Q: What does r2SCAN+D3(BJ) give for AsS₂ (C2/m, monoclinic) (+1% uniaxial strain along [010])?
A: The harmonic mean of the directional hole effective masses is 0.414 m0, the strain energy is 0.533 meV/atom and the σ (uniaxial, tension positive) is 0.797 GPa.

As measured, unstrained FeSi2 (Cmce) has a hole mass of 0.9 m_e (multi-band fit to Udono's measured conductivity).
Task: estimate the TASK result for beta-iron disilicide (+1.5% biaxial strain in the (100) plane).
Answer: harmonic mean of the directional hole effective masses 0.283 m0

Q: What does DFT (PBEsol) give for Sr2NiF6 (Cmce) (remark: doubtful)?
A: The harmonic mean of the directional hole effective masses is 4.651 m0.

Q: What does AM05 give for KTlCa₂Br₆ (R3, rhombohedral) (on the lattice of KTlPb2Br6)?
A: The harmonic mean of the directional hole effective masses is 3.172 m0.

Task: estimate the r2SCAN-L result for Li3BiO4 (I-42m).
Answer: harmonic mean of the directional hole effective masses 1.256 m0

Q: What does rMS-RPBEl give for Y6MoO12 (R-3)?
A: The harmonic mean of the directional hole effective masses is 2.208 m0.

Task: estimate the r2SCAN meta-GGA result for BiSeO (I4/mmm, tetragonal).
Answer: harmonic mean of the directional hole effective masses 0.628 m0

Q: What does HSE06 hybrid DFT give for Ba₂HfSe₄ (P2₁/m, monoclinic) (remark: doubtful)?
A: The harmonic mean of the directional hole effective masses is 1.361 m0.

Task: estimate the r2SCAN meta-GGA result for Ga₂BN₃ (Imm2, orthorhombic) (at 5 GPa).
Answer: harmonic mean of the directional hole effective masses 0.493 m0

Q: What does DFT-LDA give for PbMg₂ZnTe₄ (Pmm2, orthorhombic) (remark: doubtful)?
A: The harmonic mean of the directional hole effective masses is 0.499 m0.

Task: estimate the DFT (PBEsol) result for SrSnZr₂O₆ (R3, rhombohedral) (at 16 GPa).
Answer: harmonic mean of the directional hole effective masses 2.167 m0

Task: estimate the DFT-LDA result for alpha′-gallium(III) sulfide (Cc, monoclinic) (+1.12% shear strain between [001] and [010]).
Answer: harmonic mean of the directional hole effective masses 1.247 m0

Task: estimate the DFT (PBEsol) result for Sc₂SSe₂ (C2/m, monoclinic).
Answer: harmonic mean of the directional hole effective masses 0.352 m0

In experiments on WS2 (single layer, P63/mmc), the hole mass is 0.39 m_e (monolayer, film, 300 K, parabolic fit of ARPES bands).
Task: estimate the mTASK result for WS₂ (tungsten disulfide) (P6̄m2, hexagonal) (at 4.5 GPa).
Answer: harmonic mean of the directional hole effective masses 0.761 m0

Experimentally, Mg2GeO4 (Fd-3m) has a shear modulus of 110 GPa (spinel, single crystal, 298 K), a C11 of 300 GPa (spinel, single crystal, 298 K) and a C12 of 118 GPa (spinel, single crystal, 298 K).
Task: estimate the DFT (PBEsol) result for spinel magnesium orthogermanate.
Answer: harmonic mean of the directional hole effective masses 0.891 m0, Hill shear modulus 100.9 GPa, Young's modulus (Voigt–Reuss–Hill average) 253.0 GPa, second-order elastic constant C11 281.1 GPa and second-order elastic constant C12 116.5 GPa

Task: estimate the r2SCAN meta-GGA result for MgZn7O8 (Cm) (+1.6% biaxial strain in the (100) plane, other dimensions held).
Answer: harmonic mean of the directional hole effective masses 0.693 m0, strain energy 5.949 meV/atom and avg. in-plane stress (+ = tension) 4.926 GPa

Q: What does r2SCAN meta-GGA give for BaPb3O4 (Cmmm) (remark: doubtful)?
A: The harmonic mean of the directional hole effective masses is 0.170 m0.

Q: What does r2SCAN meta-GGA give for Ge₄SSeTe₂ (C2/m, monoclinic) (remark: doubtful: the gap is so narrow that the bands may be inverted)?
A: The harmonic mean of the directional hole effective masses is 0.027 m0.

Q: What does DFT (PBEsol) give for Cs2NaYbCl6 (Fm-3m) (remark: doubtful)?
A: The harmonic mean of the directional hole effective masses is 1.708 m0.

Task: estimate the rVV10 result for C₆H₁₁NO₂ (P1̄, triclinic) (+1.5% uniaxial strain along [010], other dimensions held) (remark: doubtful: a label or description may not fit the structure that was computed).
Answer: harmonic mean of the directional hole effective masses 8.239 m0 and σ (uniaxial, tension positive) 0.354 GPa

Task: estimate the AM05 result for Rb₃TaTe₄ (I4̄3m, cubic).
Answer: harmonic mean of the directional hole effective masses 0.855 m0

Q: What does r2SCAN meta-GGA give for MgCdBe₂Te₄ (P3m1, trigonal)?
A: The harmonic mean of the directional hole effective masses is 0.374 m0.

Task: estimate the mTASK result for MgSbAlTe₄ (I4̄, tetragonal).
Answer: harmonic mean of the directional hole effective masses 0.412 m0

Task: estimate the DFT (PBEsol) result for Ag₄TeO₄S (P2₁3, cubic) (at 5 GPa).
Answer: harmonic mean of the directional hole effective masses 4.563 m0

Q: What does TPSS give for InTaO₄ (indium tantalate) (Cmcm, orthorhombic) (-2.4% biaxial strain in the (001) plane)?
A: The harmonic mean of the directional hole effective masses is 1.487 m0, the strain energy is 9.133 meV/atom and the avg. in-plane stress (+ = tension) is -3.632 GPa.

Q: What does DFT-LDA give for ZrS2O8 (C2/m) (remark: doubtful: it relaxed to a cell whose proportions differ from the given one's by over 8%)?
A: The harmonic mean of the directional hole effective masses is 4.978 m0.

Q: What does HSE06+D3(BJ) give for C₁₆H₆Cl₂N₄ (P2₁/c, monoclinic) (remark: doubtful)?
A: The harmonic mean of the directional hole effective masses is 3.900 m0.

Task: estimate the TASK result for Be₂Ge₂P₃As (C2, monoclinic).
Answer: harmonic mean of the directional hole effective masses 0.243 m0

Q: What does optB88-vdW give for CdHg₂ZnS₄ (Ama2, orthorhombic)?
A: The harmonic mean of the directional hole effective masses is 0.144 m0.

Task: estimate the r2SCAN meta-GGA result for Mg2Zn5S4Se3 (R3m).
Answer: harmonic mean of the directional hole effective masses 0.453 m0

Q: What does r2SCAN meta-GGA give for KZnInCl6 (P312)?
A: The harmonic mean of the directional hole effective masses is 2.410 m0, the Hill shear modulus is 8.96 GPa, the Young's modulus (Voigt–Reuss–Hill average) is 23.52 GPa, the second-order elastic constant C11 is 47.92 GPa and the second-order elastic constant C12 is 22.90 GPa.

Task: estimate the DFT-LDA result for CsGaCl₃ (Fm3̄m, cubic).
Answer: harmonic mean of the directional hole effective masses 0.642 m0 and total energy with respect to the Pm3̄m structure -27.81 meV/atom